Calculated properties

AlNbO4 (P-4m2), at 2 GPa by PBE → unit-cell parameter a 3.392 Å, cell length c 5.176 Å, calculated density 5.126 g/cc, mean nearest-neighbour distance 1.905 Å, shortest Al nearest-neighbour distance 1.906 Å, maximum first-shell Al–neighbour separation r_max 1.906 Å
galena (lead sulfide) by PBE → unit-cell parameter a 6.009 Å, calculated density 7.326 g/cc, mean nearest-neighbour distance 3.004 Å, shortest S nearest-neighbour distance 3.004 Å, maximum first-shell S–neighbour separation r_max 3.004 Å [experiment: a = 5.936 Å (galena), density = 7.5 g/cm³ (300 K)]
Cs2PbSnI6 (P4/m), -2.4% biaxial strain in the (001) plane by PBEsol → unit-cell parameter a 8.354 Å, cell length c 6.392 Å, calculated density 5.037 g/cc, mean nearest-neighbour distance 3.238 Å, shortest Cs nearest-neighbour distance 3.816 Å, maximum first-shell Cs–neighbour separation r_max 4.177 Å
GaAl5Sb3As3 (Pm) by PBEsol → unit-cell parameter a 7.250 Å, lattice parameter b 4.189 Å, cell length c 10.25 Å, calculated density 4.239 g/cc, mean nearest-neighbour distance 2.529 Å, conventional unit cell angle β 90.02 °
MoReSe4, sheet, +1.6% uniaxial strain in its plane, at right angles to a shortest lattice vector by PBE → unit-cell parameter a 3.232 Å, lattice parameter b 5.879 Å, mean nearest-neighbour distance 2.527 Å, geometric thickness (center to center of the outermost atoms) 3.560 Å, shortest Mo nearest-neighbour distance 2.538 Å, maximum first-shell Mo–neighbour separation r_max 2.623 Å
TiTaSi2 (R-3m) by PBE → unit-cell parameter a 3.608 Å, cell length c 17.84 Å, calculated density 7.061 g/cc, mean nearest-neighbour distance 2.550 Å
Hg2SSe (P3m1) by PBE → unit-cell parameter a 4.337 Å, cell length c 7.104 Å, calculated density 7.352 g/cc, mean nearest-neighbour distance 2.631 Å, shortest Se nearest-neighbour distance 2.689 Å, maximum first-shell Se–neighbour separation r_max 2.722 Å
Nd2O3 (P-3m1), +1% biaxial strain in the (0001) plane by PBEsol → unit-cell parameter a 3.790 Å, cell length c 5.848 Å, calculated density 7.679 g/cc, mean nearest-neighbour distance 2.345 Å, shortest O nearest-neighbour distance 2.278 Å, maximum first-shell O–neighbour separation r_max 2.613 Å [experiment: unstrained Nd2O3 (La2O3 type, P-3m1): a = 3.82, c = 5.98 Å; unstrained Nd2O3 (hexagonal, P-3m1): density = 7.24 g/cm³ (298 K)]
w-indium nitride, (0001) plane strained biaxially by -0.75% by PBEsol → unit-cell parameter a 3.512 Å, cell length c 5.750 Å, calculated density 6.965 g/cc, mean nearest-neighbour distance 2.150 Å, shortest In nearest-neighbour distance 2.150 Å, maximum first-shell In–neighbour separation r_max 2.162 Å [experiment: unstrained InN (hexagonal, P63mc): density = 6.88 g/cm³ (298 K); unstrained InN (wurtzite, P63mc): a = 3.545, c = 5.703 Å (298 K)]
Ti3SiO8 (P2/m), (001) plane strained biaxially by -3.6% by PBEsol → unit-cell parameter a 4.330 Å, lattice parameter b 2.769 Å, cell length c 9.411 Å, calculated density 4.410 g/cc, mean nearest-neighbour distance 1.851 Å, shortest Ti nearest-neighbour distance 1.884 Å
BaSrHf2O6 (P4/mmm), P4/mmm order with 67% unlike pairs by PBE → unit-cell parameter a 4.166 Å, cell length c 8.329 Å, calculated density 7.787 g/cc, mean nearest-neighbour distance 2.254 Å
Li2F (P-3m1), uniaxially strained by +1.6% along [11-20] by PBEsol → unit-cell parameter a 2.854 Å, cell length c 5.019 Å, calculated density 1.526 g/cc, mean nearest-neighbour distance 2.004 Å, shortest Li nearest-neighbour distance 2.004 Å, maximum first-shell Li–neighbour separation r_max 2.033 Å
sodium sulfide (P63/mmc) by PBE → unit-cell parameter a 4.661 Å, cell length c 6.626 Å, calculated density 2.079 g/cc, mean nearest-neighbour distance 2.848 Å, shortest S nearest-neighbour distance 2.691 Å, maximum first-shell S–neighbour separation r_max 2.691 Å [experiment: Na2S (Fm-3m): density = 1.856 g/cm³ (293 K)]
CsLaNb2O7 (P4/mmm) by r²SCAN → unit-cell parameter a 3.900 Å, cell length c 11.36 Å, calculated density 5.474 g/cc, mean nearest-neighbour distance 2.113 Å [experiment: a = 3.908, c = 11.16 Å (296 K, diffraction)]
TiTaW6 (Pmmm) by r²SCAN → unit-cell parameter a 3.182 Å, lattice parameter b 6.350 Å, cell length c 6.391 Å, calculated density 17.13 g/cc, mean nearest-neighbour distance 2.747 Å, shortest W nearest-neighbour distance 2.736 Å
AgCuSn2 (P-3m1) by PBE → unit-cell parameter a 4.288 Å, cell length c 5.437 Å, calculated density 7.843 g/cc, mean nearest-neighbour distance 2.726 Å
NbMoS3Se (P3m1), at 6 GPa by PBE+D3(BJ) → unit-cell parameter a 3.197 Å, cell length c 11.52 Å, calculated density 5.931 g/cc, mean nearest-neighbour distance 2.430 Å, shortest Mo nearest-neighbour distance 2.386 Å, maximum first-shell Mo–neighbour separation r_max 2.511 Å
HfGe3O8 (Cmmm), -3.6% biaxial strain in the (001) plane by r²SCAN → unit-cell parameter a 6.100 Å, lattice parameter b 6.220 Å, cell length c 6.109 Å, calculated density 7.514 g/cc, mean nearest-neighbour distance 1.870 Å, shortest Ge nearest-neighbour distance 1.823 Å
SnGe5Si2 (P3m1), uniaxially strained by -1.5% along [0001] by r²SCAN → unit-cell parameter a 4.045 Å, cell length c 13.12 Å, calculated density 4.807 g/cc, mean nearest-neighbour distance 2.433 Å, shortest Sn nearest-neighbour distance 2.543 Å, maximum first-shell Sn–neighbour separation r_max 2.607 Å
Ru7Ni3 (Amm2) by PBE → unit-cell parameter a 4.249 Å, lattice parameter b 2.690 Å, cell length c 22.74 Å, calculated density 11.29 g/cc, mean nearest-neighbour distance 2.581 Å, shortest Ni nearest-neighbour distance 2.506 Å
sulfur (P3221), (0001) plane strained biaxially by +1.5% by r²SCAN+D3(BJ) → unit-cell parameter a 7.650 Å, cell length c 4.352 Å, calculated density 2.172 g/cc, mean nearest-neighbour distance 2.056 Å, shortest S nearest-neighbour distance 2.053 Å, maximum first-shell S–neighbour separation r_max 2.063 Å [experiment: unstrained S (rhombic, Fddd): density = 2.08 g/cm³]
B1 zirconium nitride by PBE → unit-cell parameter a 4.584 Å, calculated density 7.255 g/cc, mean nearest-neighbour distance 2.292 Å [experiment: a = 4.575 Å, density = 7.349 g/cm³ (NaCl type, X-ray density)]
PdN6H12O4 (C2/m), (001) plane strained biaxially by +2.4% by r²SCAN+rVV10 → unit-cell parameter a 10.55 Å, lattice parameter b 7.155 Å, cell length c 5.865 Å, calculated density 2.189 g/cc, mean nearest-neighbour distance 1.120 Å, shortest H nearest-neighbour distance 1.017 Å
3R-indium monoselenide, uniaxially strained by +2.25% along [11-20] by PBE+D3(BJ) → unit-cell parameter a 4.041 Å, cell length c 24.74 Å, calculated density 5.442 g/cc, mean nearest-neighbour distance 2.661 Å, shortest In nearest-neighbour distance 2.660 Å, maximum first-shell In–neighbour separation r_max 2.796 Å [experiment: unstrained InSe (rhombohedral, R3m): a = 4.005, c = 24.96 Å (X-ray diffraction), density = 5.59 g/cm³]
Al4As3Sb (R3m), -2% biaxial strain in the (0001) plane by PBE → unit-cell parameter a 4.058 Å, cell length c 41.05 Å, calculated density 3.867 g/cc, mean nearest-neighbour distance 2.495 Å, shortest Sb nearest-neighbour distance 2.586 Å, maximum first-shell Sb–neighbour separation r_max 2.676 Å
PZT 50/50 (I4mm) by PBE → unit-cell parameter a 5.624 Å, cell length c 9.206 Å, calculated density 7.409 g/cc, mean nearest-neighbour distance 2.033 Å
ZrTi7N8 (C2/m), (001) plane strained biaxially by +1% by PBEsol → unit-cell parameter a 10.53 Å, lattice parameter b 6.089 Å, cell length c 5.175 Å, calculated density 5.725 g/cc, mean nearest-neighbour distance 2.098 Å, shortest Zr nearest-neighbour distance 2.193 Å
YCoGa5 (P4/mmm) by PBE → unit-cell parameter a 4.228 Å, cell length c 6.834 Å, calculated density 6.749 g/cc, mean nearest-neighbour distance 2.623 Å, shortest Co nearest-neighbour distance 2.476 Å, maximum first-shell Co–neighbour separation r_max 2.476 Å [experiment: a = 4.213, c = 6.793 Å (HoCoGa5-type tetragonal, single crystal, 296 K, single-crystal X-ray diffraction)]
bismuth titanate (C2/m) by PBE → unit-cell parameter a 5.548 Å, lattice parameter b 5.449 Å, cell length c 16.99 Å, calculated density 7.620 g/cc, mean nearest-neighbour distance 2.000 Å, conventional unit cell angle β 96.22 ° [experiment: Bi4Ti3O12 (orthorhombic, Aea2): density = 7.85 g/cm³]
MgZn2SeTe2 (Imm2), (001) plane strained biaxially by -0.8% by PBEsol → unit-cell parameter a 4.219 Å, lattice parameter b 4.252 Å, cell length c 18.30 Å, calculated density 4.950 g/cc, mean nearest-neighbour distance 2.568 Å, shortest Te nearest-neighbour distance 2.613 Å
WAl12 (Im-3) by PBE → unit-cell parameter a 7.585 Å, calculated density 3.863 g/cc, mean nearest-neighbour distance 2.736 Å [experiment: a = 7.58 Å (WAl12 type), density = 3.88 g/cm³ (cubic)]
Fe5CuSe6 (R-3) by PBE → unit-cell parameter a 6.601 Å, cell length c 15.35 Å, calculated density 7.023 g/cc, mean nearest-neighbour distance 2.469 Å, shortest Fe nearest-neighbour distance 2.425 Å, maximum first-shell Fe–neighbour separation r_max 2.640 Å